Computed values

formula & space group & method & remark & magnetic moment [μB/atom] & experimental value \\
\hline
Tb$_{2}$SBr$_{2}$ & R$\bar{3}$m & r2SCAN+D4 & 4f moments left out & 0.00 & - \\
double perovskite MgBa$_{2}$TeO$_{6}$ & - & HSEsol & - & 0.00 & - \\
Ga$_{2}$Ce & P6/mmm & r2SCAN & - & 0.35 & saturation moment per atom 0.4667 μB \\
Ti$_{13}$O$_{22}$ & P$\bar{1}$ & r2SCAN & the magnetic order is undecided & 0.23 & - \\
HfTeS & P3m1 & r2SCAN+rVV10 & - & 0.00 & - \\
TbRh2Si2 & I4/mmm & r2SCAN & 4f moments left out & 0.00 & saturation moment per atom 1.81 μB (single crystal, in a saturating field, 4.2 K, extraction magnetometry) \\
Hg$_{2}$PbI$_{6}$ & C2/m & r2SCAN+rVV10 & - & 0.00 & - \\
Eu$_{2}$H$_{5}$ & I4$_{1}$/amd & r2SCAN & - & 1.86 & - \\